Calculated properties

Formula; Symmetry; Case; lab value; Theory; Remark; Result
WO₃; Pbcm, #57; -; -; HSE06; -; net magnetization 0.0 μB/atom
Rb₂Ag₂HfTe₄; P4₂/mcm, #132; -; -; r2SCAN; -; E_f -0.9 eV per atom
(120)-oriented NaTaN₂ surface; Pna2₁, #33; -; -; r2SCAN+rVV10; -; surface energy γ 1.8 J m-2
orthorhombic BaCu₂Se₂; -; -; band gap 1.63 eV (diffuse reflectance); HSE06+D3; -; calculated band gap 1.7 eV
SrLaAlO₄; P4₂/nmc, #137; -; -; r2SCAN; -; calculated band gap 3.7 eV
Heusler ScPd2Sn; Fm-3m; -; -; r2SCAN; -; net magnetization 0.0 μB/atom
(011)-oriented W₂Mn₄Si₅ surface; Ibam, #72; -; -; r2SCAN; on (011), N next to W, H to Mn; r2SCAN dissociative adsorption energy of NH₃ (adjacent fragments) -1.06 eV
Fe9Si13O29(OH)9N; P1; -; -; r2SCAN+U+rVV10; -; E_f -2.2 eV per atom
Cs₈Sn₇MoI₈O₄₈; C2, #5; -; -; r2SCAN; -; cell volume per atom 19 Å^3/atom
Ho5Tm3Ir2Al2; F-43m; -; -; r2SCAN; -; cell volume per atom 25 Å^3/atom
TiGeO₄; Cmmm, #65; -; -; r2SCAN; -; net magnetization 0.0 μB/atom
Ba2LuBO2N2; C2/m; -; -; HSEsol; -; cell volume per atom 16 Å^3/atom
NaBC₇; Pmm2, #25; -; -; r2SCAN; -; E_f -0.1 eV per atom
(101̄0)-oriented NiAs-type PtSn surface; -; sites: 2; -; the study of adsorption in the RPA (on RPBE's orbitals and structures); -; E_top − E_other for CO (RPA, most favorable other site) -0.08 eV
Mg₃Zn₁₆AlO(OH)₂₀F₁₉; P1, #1; -; -; r2SCAN; -; "depth of the hole polaron level 2.54 eV; self-trapped hole (STH) binding energy 1.02 eV"
Zn₂Ge₃O₈; P4₃32, #212; -; volume 10.65 Å³/atom (diffraction); HSE06; -; cell volume per atom 11 Å^3/atom
CsLiLa₂Th₅Sb₈; P3m1, #156; -; -; HSE06; -; calculated band gap 0.0 eV
ordered PtSe₀.₅S₀.₅; P4̄m2, #115; -; -; HSE06; -; "calculated minimum direct band gap 1.53 eV; calculated band gap including spin-orbit coupling 1.43 eV; theoretical density 10.37 g cm⁻³; signed distance to the hull of all other phases (positive above) 16 meV atom⁻¹"
WNiPt; Pmmn, #59; -; -; r2SCAN; with spin-orbit coupling; signed distance to the hull of all other phases (positive above) 54 meV atom⁻¹
Fe₄Co₃; R3̄m, #166; -; -; r2SCAN; -; net magnetization 2.4 μB/atom
Heusler Co₂MnGe; -; -; formation enthalpy -0.3275 eV/atom (powder, 298 K, high-temperature direct synthesis calorimetry); r2SCAN; -; E_f -0.3 eV per atom
Ni₁₃OsZn₆Ga₄; P1, #1; -; -; r2SCAN; -; E_f -0.2 eV per atom
ZrO₂; Pbca, #61; -; ZrO2 (monoclinic, P21/c): formation enthalpy -1100.6 kJ/mol, or -3.8023 eV/atom (298 K); r2SCAN; -; E_f -3.7 eV per atom
Li₃MgBeAl₇Sb₄Te₈; P1, #1; -; -; r2SCAN+rVV10; -; signed distance to the hull of all other phases (positive above) 32 meV atom⁻¹
LiSm₂Ni₂; P4/mbm, #127; -; -; PBEsol; -; cell volume per atom 20 Å^3/atom
MgNi2O4; I41/amd; -; -; r2SCAN+U; -; "elastic shear modulus 64 GPa; elastic modulus 171 GPa"
Cd₁₆PdTe₁₆; I4̄3m, #217; -; -; r2SCAN; -; E_f -0.5 eV per atom
Li₂MgC₃; P4̄n2, #118; -; -; a fit to the RPA's screening (on r2SCAN's bands); -; range-separation parameter μ 1.25 Å⁻¹
KHTe2O6F2; P1; -; -; derived from HSE06, and from the study of self-trapping (r2SCAN+rVV10, with the carrier's self-interaction removed), with any spin-orbit correction; -; calculated Eg (incl. any SOC shift) − STH level depth 1.17 eV
Pb3Pt2Sn5O20; Cmmm; -; -; HSEsol; -; calculated band gap 1.6 eV
Li3Ir; P-6m2; (0001) surface; -; r2SCAN+rVV10; -; work function 2.5 eV
BaSc₄Ru₃Sb; P4/nmm, #129; -; -; r2SCAN; -; "weighted surface energy γ̄ (Wulff shape) 0.47 J m-2; Wulff area ratio A_{hkl}/A_total for the dominant form 77 %; Wulff shape flatness 6.04; elongation of the Wulff shape 1; particle sphericity from the Wulff construction 0.56; formation energy at a particle size of 5 nm -0.626 eV per atom"